Calculated properties

NiB (space group Cmcm), -2.4% biaxial strain in the (100) plane / PET-OMAD-S (machine-learned potential) / E_strain 10.86 meV atom⁻¹ / average in-plane stress (tensile positive) -9.713 GPa
CuAl (space group Pmmn, orthorhombic) / DFT (PBEsol) / density of states within about 0.2 eV of the Fermi energy 0.253 states/eV per atom / average Fermi velocity 7.918 10⁵ m/s / free-carrier plasma energy averaged over all directions 6.708 eV
SrGaSiH (space group P3m1) / PET-OMAD-S (machine-learned potential) / elastic stiffness coefficient c44 41.45 GPa / Hill-averaged Poisson ratio 0.202 / longitudinal wave speed c_L in a polycrystal 4.921 km s⁻¹ / transverse acoustic velocity v_T in polycrystalline form 3.007 km s⁻¹ / Debye temperature from elastic wave velocities 376.9 K
boron nitride (BN) (space group F-43m, cubic), biaxially strained by -1% in the (110) plane / DFT (PBEsol) / hole effective mass (harmonic mean over directions) 0.520 m_e / E_strain 4.046 meV atom⁻¹ / average in-plane stress (tensile positive) -10.70 GPa
RuCoAl2 (space group P4/mmm, tetragonal) / DFT (PBEsol) / Debye temperature from elastic wave velocities 577.9 K
O3-NaScO2 / PW91 / cell volume per atom 11.9 Å3/atom [expt.: volume = 11.77 Å³/atom (diffraction)]
cubic zinc telluride / HSE06@PBE / calculated electronic band gap 2.21 eV [expt.: band gap = 2.26 eV (298 K)]
rock-salt tantalum(IV) carbide (space group Fm-3m, cubic) / DFT (PBEsol) / density of states within about 0.2 eV of the Fermi energy 0.311 states/eV per atom / average Fermi velocity 9.661 10⁵ m/s / Voigt–Reuss–Hill shear modulus 230.9 GPa / E_Hill 566.9 GPa / elastic stiffness coefficient c11 780.9 GPa / elastic stiffness coefficient c12 129.9 GPa [expt.: shear modulus = 221 GPa, Young's modulus = 560 GPa, C11 = 595 GPa (B1, single crystal, ultrasonics), C12 = 150 GPa (B1, single crystal, neutron data)]
TaVSi (space group P3m1, trigonal) / PET-MAD-S 1.6 (machine-learned potential) (remark: without LO-TO splitting) / top zone-centre optical mode 395 cm^-1
YScIn2N4 (space group I-4m2, tetragonal) / TPSS (remark: doubtful) / hole effective mass (harmonic mean over directions) 0.829 m_e
half-Heusler LiAlSi / hybrid DFT (HSE06) / calculated direct band gap 2.304 eV
Na2HgO2 (space group I4/mmm, tetragonal) / DFT (PBEsol) (remark: doubtful) / shortest Hg–X distance (X in the first shell) 1.972 Å / d_max from Hg to its first coordination shell 1.972 Å